Boltzmann equation in r2SCAN gives orthorhombic HfO2 (#61) (temperature: 300) a mean lattice thermal conductivity at 300 K by the Boltzmann equation in r2SCAN of 10.79 W/(m K), a lattice thermal conductivity in r2SCAN at 300 K in the worst direction of 9.90 W/(m K), a ratio of the best direction's lattice thermal conductivity to the worst's at 300 K by the Boltzmann equation in r2SCAN of 1.18, a mean width of the phonons, as a share of their frequency, at 300 K by the Boltzmann equation in r2SCAN of 1.49 % and a share of the lattice thermal conductivity that is tunnelling between modes at 300 K by the Boltzmann equation in r2SCAN of 4.55 %. As measured, HfO2 (phase not stated) has a thermal conductivity of 1.14 W/(m K) (298 to 698 K).
Boltzmann equation in r2SCAN gives 2H-CuAlO2 (P63/mmc) (temperature: 300) a mean lattice thermal conductivity at 300 K by the Boltzmann equation in r2SCAN of 63.07 W/(m K), a lattice thermal conductivity in its worst direction at 300 K by the Boltzmann equation in r2SCAN of 55.49 W/(m K), a ratio of the best direction's lattice thermal conductivity to the worst's at 300 K by the Boltzmann equation in r2SCAN of 1.41, a mean width of the phonons, as a share of their frequency, at 300 K by the Boltzmann equation in r2SCAN of 1.62 % and a share of the lattice thermal conductivity that is tunnelling between modes at 300 K by the Boltzmann equation in r2SCAN of 0.35 %. When CuAlO2 (delafossite, R-3m) is measured, the thermal conductivity is 3.5 W/(m K) (298 K, bulk material).
Boltzmann equation in r2SCAN predicts that calcite-type BO3Sc (#167) (temperature: 300) has a mean lattice thermal conductivity at 300 K by the Boltzmann equation in r2SCAN of 17.94 W/(m K), a lattice thermal conductivity in its worst direction at 300 K by the Boltzmann equation in r2SCAN of 17.13 W/(m K), a ratio of the best direction's lattice thermal conductivity to the worst's at 300 K by the Boltzmann equation in r2SCAN of 1.07, a mean width of the phonons, as a share of their frequency, at 300 K by the Boltzmann equation in r2SCAN of 1.10 % and a share of the lattice thermal conductivity that is tunnelling between modes at 300 K by the Boltzmann equation in r2SCAN of 2.00 %. Measurements on it find a thermal conductivity of 23 W/(m K) (along c, 300 K, absolute steady-state longitudinal heat flow).
Boltzmann equation in r2SCAN predicts that DyBO3 (C2/c) (temperature: 300) has a mean lattice thermal conductivity at 300 K by the Boltzmann equation in r2SCAN of 6.64 W/(m K), a lattice thermal conductivity in r2SCAN at 300 K in the worst direction of 6.10 W/(m K), a ratio of the best direction's lattice thermal conductivity to the worst's at 300 K by the Boltzmann equation in r2SCAN of 1.27, a mean width of the phonons, as a share of their frequency, at 300 K by the Boltzmann equation in r2SCAN of 1.90 % and a share of the lattice thermal conductivity that is tunnelling between modes at 300 K by the Boltzmann equation in r2SCAN of 6.00 %.